Calculated properties

With DFT-PBE, we obtain for NbP [I4<sub>1</sub>md, no. 109] (+3% biaxial strain in the (110) plane, other dimensions held) an E(ε) − E(0) of 37.34 meV/atom and an average in-plane normal stress (+ tensile, − compressive) of 11.88 GPa. With DFT-PBEsol, we obtain for MnNiAsBr [P3m1] (at 8 GPa) a calculated E<sub>g</sub> of 0.0 eV. With RPBE, we obtain for NaLaTi2O6 [I-42m] (remark: doubtful) a hole effective mass m<sub>h</sub>* harmonically averaged over directions of 2.002 m_0. Measurements on unstrained LiNbO2 (P63/mmc) find a = 2.921, c = 10.459 Å (diffraction). With DFT-PBEsol, we obtain for lithium niobite (LiNbO<sub>2</sub>) (-2.4% uniaxial strain along [0001]) a cell parameter a of 2.896 Å, a length of lattice vector c of 10.13 Å, a density of 5.949 g/cc, a mean nearest-neighbor separation of 2.087 Å, a shortest Li–neighbor distance in the first coordination shell of 2.076 Å and a longest Li bond length in the first coordination shell of 2.076 Å. Calculations on W2IrPt [Pmm2] with TPSS yield a mean density of states in a window of roughly ±0.2 eV centred on E<sub>F</sub> of 0.477 states/eV per atom and a ⟨v<sub>F</sub>⟩ of 5.550 10⁵ m/s. Calculations on ZrSiC<sub>2</sub> [R3m, no. 160] with WC (remark: doubtful: it includes the strain energy of another functional's geometry) yield a formation energy of 0.0 eV per atom. Calculations on MnFe2 [P-3m1] (-1.5% biaxial strain in the (0001) plane) with DFT-PBE yield a mean density of states in a window of roughly ±0.2 eV centred on E<sub>F</sub> of 1.533 states/eV per atom, a ⟨v<sub>F</sub>⟩ of 3.105 10⁵ m/s, an E(ε) − E(0) of 8.993 meV/atom and an average in-plane normal stress (+ tensile, − compressive) of -10.67 GPa. Calculations on CaIrO<sub>3</sub> [Cmcm, no. 63] (+1.6% biaxial strain in the (001) plane) with DFT-PBE yield a mean density of states in a window of roughly ±0.2 eV centred on E<sub>F</sub> of 0.674 states/eV per atom and a largest atomic spin magnetic moment of 0.000 Bohr magnetons. Calculations on Pb2NCl [R-3m] (at 3 GPa) with DFT-r2SCAN yield a mean density of states in a window of roughly ±0.2 eV centred on E<sub>F</sub> of 0.098 states/eV per atom. Calculations on Cd<sub>3</sub>Ag<sub>2</sub>Cu<sub>7</sub> [P-4m2, no. 115] with DFT-PBEsol yield a mean atomic volume of 14 Å³ per atom. With GFN1-xTB (tight binding), we obtain for Si<sub>2</sub>CGe [P3m1, no. 156] (+3% biaxial strain in the (0001) plane) a mean density of states in a window of roughly ±0.4 eV centred on E<sub>F</sub> of 0.044 states/eV per atom, an E(ε) − E(0) of 18.95 meV/atom and an average in-plane normal stress (+ tensile, − compressive) of 5.917 GPa. With PET-OMAD-S+D3(BJ) (machine-learned potential), we obtain for ordered CdSe<sub>0.5</sub>Te<sub>0.5</sub> [P-4m2, no. 115] (-2.4% biaxial strain in the (001) plane, other dimensions held) an E(ε) − E(0) of 12.25 meV/atom and an average in-plane normal stress (+ tensile, − compressive) of -2.868 GPa. With DFT-PBE, we obtain for ordered EuGa<sub>0.5</sub>Al<sub>1.5</sub> [R-3m, no. 166] (-2.25% biaxial strain in the (0001) plane, other dimensions held) a magnetic moment of 2.3 Bohr magnetons per atom. Calculations on ordered In<sub>0.5</sub>Al<sub>0.5</sub>P<sub>0.5</sub>Sb<sub>0.5</sub> [P3m1, no. 156] (+1.5% biaxial strain in the (11-20) plane) with DFT-PBEsol yield a mean atomic volume of 28 Å³ per atom. With GFN1-xTB (tight binding), we obtain for HfSi<sub>4</sub>C<sub>3</sub>Ge<sub>2</sub> [I-4m2, no. 119] (remark: doubtful: it relaxed to a cell whose proportions differ from the given one's by over 8%) a lowest q = 0 optical phonon frequency ν<sub>opt</sub> (minus sign if imaginary) of 66.13 cm^-1. Calculations on HfSnO<sub>4</sub> [R-3m, no. 166] with DFT-PBE yield a calculated E<sub>g</sub> of 1.8 eV.